{"formula": "BaSrO4", "sg": "Cmmm", "xc": "r2SCAN+D4", "calculated minimum direct band gap [eV]": 3.071}
{"formula": "Bi2SbAsSe2Te4", "sg": "Pm", "xc": "r2SCAN+D3(BJ)", "remark": "doubtful", "hole conductivity effective mass (directional harmonic mean) [m₀]": 0.240}
{"formula": "MoNi4", "sg": "R-3m", "xc": "BEEF-vdW", "average volume per atom [A^3/atom]": 12.2, "measured": "MoNi4 (I4/m): volume 11.66 Å³/atom (diffraction)"}
{"formula": "In4TeN3", "sg": "Pm-3m", "xc": "PET-OMAD-S (machine-learned potential)", "bulk modulus B_0 [GPa]": 90}